Computed values

- CuAgGeS2Te (space group Cm), +1.5% biaxial strain in the (010) plane: DFT-PBEsol (remark: without LO-TO splitting) highest-frequency Γ mode without LO–TO splitting 357 cm^-1
- trigonal Hf$_3$VAl$_2$C$_2$ (space group P3m1): DFT-r2SCAN (remark: without LO-TO splitting) highest-frequency Γ mode without LO–TO splitting 621 cm^-1
- trigonal In$_4$Al$_2$AsP$_5$ (space group P3m1): DFT-PBEsol (remark: without LO-TO splitting) highest-frequency Γ mode without LO–TO splitting 443 cm^-1
- tetragonal SrAl$_2$Se$_4$ (space group I422): DFT-PBEsol (remark: without LO-TO splitting) highest-frequency Γ mode without LO–TO splitting 416 cm^-1
- Sn4SSe3 (space group R-3m), -3.6% uniaxial strain along [1-100]: DFT-r2SCAN (remark: without LO-TO splitting) highest-frequency Γ mode without LO–TO splitting 203 cm^-1
- tetragonal Au$_2$AgZn (space group P4/mmm): WC (remark: without LO-TO splitting) highest-frequency Γ mode without LO–TO splitting 196 cm^-1
- Ca2MnI6 (space group P-31m): r2SCAN+rVV10 (remark: without LO-TO splitting) highest-frequency Γ mode without LO–TO splitting 204 cm^-1
- WC-type ZrTe, +2.4% (10$\bar{1}$0) biaxial strain: DFT (LDA) (remark: without LO-TO splitting) highest-frequency Γ mode without LO–TO splitting 202 cm^-1
- InAl2P2As (space group Cm): DFT-r2SCAN (remark: without LO-TO splitting) highest-frequency Γ mode without LO–TO splitting 440 cm^-1
- magnetite (Fe3O4) (space group Fd-3m), at 5 GPa: DFT-r2SCAN (remark: without LO-TO splitting) highest-frequency Γ mode without LO–TO splitting 646 cm^-1 [lab value: Fe3O4 (magnetite (inverse spinel), Fd-3m) at ambient pressure: highest zone-centre phonon = 667 cm⁻¹ (micro-Raman)]
- PbGe (space group Imm2): DFT-PBEsol (remark: without LO-TO splitting) highest-frequency Γ mode without LO–TO splitting 243 cm^-1
- tetragonal GaAl$_4$N$_2$P$_3$ (space group I$\bar{4}$m2), -1.6% (001) biaxial strain: DFT-PBEsol (remark: without LO-TO splitting) highest-frequency Γ mode without LO–TO splitting 592 cm^-1